First-principles data

CdGeO4Zn in Imma, No. 74 (+1.5% biaxial strain in the (010) plane) was studied in MACE-MPA-0 (machine-learned potential), where its atomic volume equals 12 Å³/atom.
Within optB88-vdW, Ge2IrPd in Pmc2_1, No. 26 is found to have a density of states within about 0.2 eV of the Fermi energy of 0.201 states/eV per atom.
Within GGA-PBEsol, Br3ClNa2Pd in Amm2, No. 38 is found to have a density ρ of 3.836 g cm⁻³, an average distance from each atom to its closest neighbor of 2.539 Å, a cell parameter a of 3.826 Å, a unit-cell parameter b of 9.391 Å and an average distance from the Na site to its 8 nearest neighbors of 3.124 Å.
Within GGA-PBEsol, Al5As2C6Ga5 in P3m1, No. 156 (+1% biaxial strain in the (0001) plane) is found to have a strain along the (0001) plane normal of -0.439 %.
Mg4CuO5 in I4/mmm was studied in GGA-PBEsol, where its cell parameter a equals 2.973 Å, its lattice constant c equals 21.03 Å, its density ρ equals 4.302 g cm⁻³ and its average distance from each atom to its closest neighbor equals 2.091 Å.
Within HSE06@PBE, Ge2Sb2SeTe4 in Cm is found to have a computed band gap of 0.4 eV. When Ge2Sb2SeTe4 (alloy, R-3m) is measured, the band gap is 0.59 eV (film, FTIR reflectance and ellipsometry).
Within r²SCAN, calcium fluoride in Fm-3m, No. 225 (-0.75% uniaxial strain along [110]) is found to have a strain energy of 0.336 meV atom⁻¹ and a tension-positive uniaxial stress of -0.789 GPa.
Within SevenNet-l3i5 (machine-learned potential), AuLiS2 in P-1, No. 2 (P-1 order with 64% unlike pairs) is found to have a modulus of rigidity (Hill average) of 6.68 GPa, a modulus of elasticity (Hill average) of 17.61 GPa, a maximum zone-centre vibrational frequency of the computational cell of 411.8 cm-1 and an energy difference ΔE with respect to the C2/c ordered configuration of -0.922 meV atom⁻¹.
CdPb3Sn2Te6 in Amm2, No. 38 was studied in MACE-MPA-0 (machine-learned potential), where its E_f equals -0.4 eV per atom.
Within B3LYP, Ge2Si3 in R3m, No. 160 (+3% biaxial strain in the (0001) plane) is found to have a computed lowest direct bandgap of 1.298 eV.
Within rigid-ion Morse (force field), GeLi8O8Si in Amm2, No. 38 (-0.8% uniaxial strain along [010]) is found to have a strain energy of 0.227 meV atom⁻¹ and a tension-positive uniaxial stress of -0.949 GPa.
trilayer nickelate La438 (+2% biaxial strain in the (100) plane, other dimensions held) was studied in GGA-PBE, where its average distance from each atom to its closest neighbor equals 2.175 Å, its minimum first-shell distance around La equals 2.383 Å and its largest La–ligand distance in the first coordination shell equals 2.693 Å.